At the DFT (r2SCAN) level, Mg5Cd3 (Cmmm) shows an average volume per atom of 21 Å3/atom.

At the DFT (PBEsol) level, PtPd3Ge4 (Pm) shows an average volume per atom of 16 Å3/atom.

At the DFT (PBEsol) level, ZnSnH6 (R-3) shows an average volume per atom of 12 Å3/atom.

When TiGa3 (I4/mmm) is measured, the volume is 15.75 Å³/atom (diffraction). According to DFT (PBEsol), TiGa3 (Pm-3m) has an average volume per atom of 15 Å3/atom.

At the DFT (r2SCAN) level, Na2AgAuTe2 (Pmmn) shows an average volume per atom of 27 Å3/atom.

According to DFT (PBEsol), NbCu7 (Fm-3m) has an average volume per atom of 12 Å3/atom.

At the DFT (PBEsol) level, Mo2AlN (P63/mmc) (+1% biaxial strain in the (11-20) plane) shows an average volume per atom of 13 Å3/atom.

Experimentally, Mo (Im-3m) has a volume of 15.57 Å³/atom (diffraction). At the PET-MAD-S 1.6 (machine-learned potential) level, bcc Mo shows an average volume per atom of 16 Å3/atom.

According to r2SCAN+D3(BJ), C36H30O6 (P-1) (remark: doubtful: the cell isn't fully relaxed) has an average volume per atom of 9 Å3/atom.

At the DFT-LDA level, PbRuO3 (P21/m) shows an average volume per atom of 12 Å3/atom.

According to hybrid DFT (HSE06), BaCaHf2O6 (Fm-3m) has an average volume per atom of 14 Å3/atom.

Experimentally, unstrained La3Te4 (I-43d) has a volume of 31.79 Å³/atom (diffraction). At the MACE-MPA-0 (machine-learned potential) level, Th3P4-type La3Te4 (uniaxial [110] strain of -2%) shows an average volume per atom of 32 Å3/atom.

At the mBEEF level, NiGaSe2 (P-4m2) (under 3 GPa) shows an average volume per atom of 20 Å3/atom.

According to MEAM (force field), CrMn3Ni2 (Amm2) has an average volume per atom of 12 Å3/atom.

According to DFT (r2SCAN), Ge7C (Pmm2) has an average volume per atom of 20 Å3/atom.

According to DFT (PBEsol), Zr3Ru3Si2Ge (P-62m) (P-62m-ordered, unlike-pair fraction 50%) has an average volume per atom of 16 Å3/atom.

In the lab, C6F15P (R-3) at ambient pressure shows a volume of 12.85 Å³/atom (100 K, diffraction). According to r2SCAN+D3(BJ), C6F15P (R-3) (under 4.5 GPa) has an average volume per atom of 10 Å3/atom.

Measurements on ZrO (Fm-3m) at ambient pressure find a volume of 12.33 Å³/atom (diffraction). According to DFT (PBEsol), hexagonal ZrO (under 10 GPa) has an average volume per atom of 12 Å3/atom.

At the DFT (PBEsol) level, TaRuCu3Pt (Cc) shows an average volume per atom of 13 Å3/atom.

At the DFT (r2SCAN) level, KNa2VO4 (I-42m) shows an average volume per atom of 15 Å3/atom.

At the CHGNet 0.3.0 (machine-learned potential) level, TaTiMn4B2 (Amm2) (uniaxial [100] strain of +1.6%) (remark: doubtful: it relaxed to a cell whose proportions differ from the given one's by over 8%) shows an average volume per atom of 11 Å3/atom.

According to SevenNet-l3i5 (machine-learned potential), Ti3MoSi4 (Pm) has an average volume per atom of 15 Å3/atom.

At the DFT (r2SCAN) level, LuScNb2Si2 (Ima2) shows an average volume per atom of 19 Å3/atom.

At the PET-OMat-S+D3(BJ) (machine-learned potential) level, AlSc6InN8 (C2/m) shows an average volume per atom of 11 Å3/atom.